{"compound": "Ca3SrTa2O9 (calcium strontium tantalum oxide)", "space_group": "No. 176", "method": "DFT-PBEsol", "mean electronic relative permittivity": 3.658, "long-wavelength refractive index (mean over directions)": 1.913, "birefringence (extraordinary less ordinary index)": -0.137}
{"compound": "rock-salt BaO", "space_group": "Fm-3m", "system": "+1% biaxial strain in the (110) plane", "method": "DFT-PBEsol", "volume [Å³ per atom]": 21.3}
{"compound": "InGa3As4 (indium gallium arsenide)", "space_group": "No. 25", "method": "PET-OMat-S (machine-learned potential)", "energy of formation [eV per atom]": -0.30}
{"compound": "In4S2Te3Se", "space_group": "P1", "system": "-2% biaxial strain in the (010) plane", "method": "DFT-PBEsol", "volume [Å³ per atom]": 30.4}
{"compound": "MoPt2-type Ni2V", "system": "(010) plane strained biaxially by +1.6%, remaining dimensions unchanged", "method": "HSE12s", "density of states within about 0.2 eV of the Fermi level [states/eV per atom]": 0.648, "mean Fermi velocity [10⁵ m/s]": 4.767, "energy relative to the unstrained cell [meV/atom]": 8.407, "mean in-plane stress, positive in tension [GPa]": 7.432}
{"compound": "ZrSSe", "space_group": "No. 11", "system": "-0.75% biaxial strain parallel to (100)", "method": "HSE06+D3", "remark": "without LO-TO splitting", "top optical phonon [cm⁻¹]": 325}
{"compound": "SrPb3S4 (strontium lead sulfide)", "space_group": "No. 221", "method": "DFT-r2SCAN", "hole mass (harmonic mean over directions) [m_e]": 0.159, "shear modulus (Hill average) [GPa]": 31.44, "Young's modulus (Hill average) [GPa]": 79.63, "highest zone-centre vibration of the computed cell [cm⁻¹]": 214.8, "energy of mixing from PbS and SrS in the Fm-3m structure [meV/atom]": -9.777, "Poisson's ratio (Hill average)": 0.266}
{"compound": "Sr3SSe2", "space_group": "No. 71", "method": "PET-OMAD-S (machine-learned potential)", "volume [Å³ per atom]": 28.7}
{"compound": "In3Ga", "space_group": "I4/mmm", "method": "PET-OMat-S (machine-learned potential)", "volume [Å³ per atom]": 25.1}
{"compound": "BaPtWO6 (barium platinum tungsten oxide)", "space_group": "No. 149", "method": "DFT-r2SCAN", "energy of formation [eV per atom]": -2.02}
{"compound": "hcp Mg", "system": "uniaxial [11-20] strain of -2.4%", "method": "MS-B86bl", "volume [Å³ per atom]": 23.1, "expt.": "unstrained Mg (P63/mmc): volume = 23.24 Å³/atom (diffraction)"}
{"compound": "ZnPtAs", "space_group": "F-43m", "method": "N12", "volume [Å³ per atom]": 17.3}
{"compound": "GaB4AsP3Sb", "space_group": "No. 1", "method": "DFT (LDA)", "remark": "doubtful: it includes the strain energy of another functional's geometry", "energy of mixing from GaB4P4Sb and GaB4As4Sb in the I-4 structure [meV/atom]": 1.700}
{"compound": "V-Mn-Fe-Sn compound VMnFeSn", "space_group": "No. 216", "system": "lattice fixed to that of TaMnFeSn", "method": "DFT-r2SCAN", "remark": "doubtful: the cells may be in different spin or electronic states, so their differences needn't come from the stated change", "lowest optical phonon at the zone centre (negative if imaginary) [cm⁻¹]": 160.6}
{"compound": "Hf-Nb-Mo compound HfNbMo2", "space_group": "No. 123", "method": "DFT-r2SCAN", "density [g/cm³]": 11.05, "mean distance to the nearest neighbour [Å]": 2.803, "lattice constant a [Å]": 3.246, "lattice constant c [Å]": 6.608, "mean distance from the Nb site to its 8 nearest neighbours [Å]": 2.777}
{"compound": "NaBO2", "space_group": "No. 36", "system": "uniaxial [010] strain of -1.5%", "method": "DFT-PBEsol", "remark": "without LO-TO splitting", "top optical phonon [cm⁻¹]": 1443}
{"compound": "Na2NiZnO4", "space_group": "P2/m", "method": "r2SCAN+rVV10", "volume [Å³ per atom]": 9.9}
{"compound": "Zr-Ti-Fe compound ZrTiFe2", "space_group": "No. 123", "method": "DFT-HSE06", "remark": "doubtful: the cells may be in different spin or electronic states, so their differences needn't come from the stated change", "energy of formation [eV per atom]": 0.15}
{"compound": "W-Mn compound W3Mn", "space_group": "No. 65", "method": "DFT-r2SCAN", "lattice constant a [Å]": 3.167, "lattice constant b [Å]": 4.404, "lattice constant c [Å]": 8.690, "density [g/cm³]": 16.62, "mean distance to the nearest neighbour [Å]": 2.649}
{"compound": "Zr-Mo compound Zr4Mo", "space_group": "No. 12", "method": "DFT-PBEsol", "resistivity at 300 K [μΩ cm]": 66.3}
{"compound": "KLu2TaO6 (potassium lutetium tantalum oxide)", "space_group": "No. 12", "method": "DFT-HSE06", "remark": "doubtful", "hole mass (harmonic mean over directions) [m_e]": 1.947}
{"compound": "Rh2CdHg3", "space_group": "Cmmm", "system": "+1.5% uniaxial strain along [010]", "method": "PET-OMat-S (machine-learned potential)", "energy relative to the unstrained cell [meV/atom]": 0.852, "uniaxial stress, positive in tension [GPa]": 0.957}
{"compound": "PbMnF6", "space_group": "R-3m", "method": "N12", "remark": "doubtful", "hole mass (harmonic mean over directions) [m_e]": 3.569}
{"compound": "Ta-Tl compound Ta3Tl", "space_group": "No. 123", "system": "under 3 GPa pressure", "method": "DFT-HSE06", "lowest optical phonon at the zone centre (negative if imaginary) [cm⁻¹]": 113.3}